First-principles data

MgCu2GeSeTe3 in Cm was studied in LDA (remark: doubtful: the gap is so narrow that the bands may be crossed or inverted), where its calculated direct band gap equals 0.068 eV.
CaSe3 in Pc was studied in r²SCANh+SOC, where its calculated direct band gap equals 1.219 eV.
Within GGA-PBEsol, CsNaCdO2 in C2/m is found to have a calculated direct band gap of 1.410 eV.
Within GW (G0W0@HSE06), Zr3N4 in R-3m (-1.6% biaxial strain in the (0001) plane) is found to have a calculated direct band gap of 1.955 eV. Measurements on unstrained Zr3N4 (cubic (c-Zr3N4), I-43d) find a band gap of 1.6 eV.
In3AlSe6 in Cm was studied in HSE06+D3(BJ), where its calculated direct band gap equals 1.350 eV and its hole effective mass (harmonic mean over directions) equals 0.824 m0.
AgYTe2 in R3m was studied in HSE06+D3(BJ), where its calculated direct band gap equals 1.555 eV.
YTeH in P63/mmc was studied in DD-RSH-CAM, where its calculated direct band gap equals 2.324 eV.
CsRbOsO2F4 in Cm (-3% isotropic strain within the (001) plane) was studied in HSE, where its calculated direct band gap equals 3.152 eV.
Within LDA, CsKSb2O4 in C2 (remark: doubtful: it relaxed to a cell whose proportions differ from the given one's by over 8%) is found to have a calculated direct band gap of 2.160 eV.
Cd5S3SeTe in Imm2 was studied in DD-RSH-CAM, where its calculated direct band gap equals 1.724 eV.
Within HSE, Cs2K3NaH4F2 in C2 is found to have a calculated direct band gap of 4.290 eV.
Cd4SeTe3 in I-42m was studied in r²SCAN, where its calculated direct band gap equals 1.074 eV.
Within mBEEF, h-boron nitride (P = 2 GPa) is found to have a calculated direct band gap of 5.288 eV. Experiment gives BN (hexagonal layered, P63/mmc) a smallest direct gap of 6.36 eV (film, 300 K, photocurrent excitation spectroscopy).
Within PBE0, Lu2Al2GaN5 in R-3m (-3.6% uniaxial strain along [1-100], other dimensions held) is found to have a calculated direct band gap of 3.498 eV.
YScInN3 in Imm2 (-1.5% biaxial strain in the (001) plane) was studied in HSE, where its calculated direct band gap equals 2.588 eV.
Sc2Al3N5 in Imm2 was studied in r²SCAN+SOC, where its calculated direct band gap equals 3.143 eV.
Within TASK, BaSnSSe in Pmm2 (same cell size and shape as SrSnSSe) is found to have a calculated direct band gap of 0.677 eV.
Within GGA-PBEsol, MgZnSSe in R3m (+1.5% isotropic strain within the (10-10) plane) is found to have a calculated direct band gap of 1.410 eV.
B2PN in R3m was studied in HSE, where its calculated direct band gap equals 2.396 eV.
Within DD-r²SCANH, Cu2ZnSiS2Se2 in Fmm2 ((001) biaxial strain, ε∥ = -3%, ε⊥ = 0) is found to have a calculated direct band gap of 2.446 eV.
Within HSE, Sr3Y4O9 in R3 is found to have a calculated direct band gap of 5.227 eV.
Within PBEsol+D3, Ca2AuSb in Fm-3m (same cell size and shape as Sr2AuSb) (remark: doubtful: the gap is so narrow that the bands may be crossed or inverted) is found to have a calculated direct band gap of 0.090 eV.
Sc2AlGaN4 in R3m was studied in vdW-DF3-opt1, where its calculated direct band gap equals 1.419 eV.
Zr2N2O in I4/mmm was studied in rSCAN, where its calculated direct band gap equals 2.358 eV.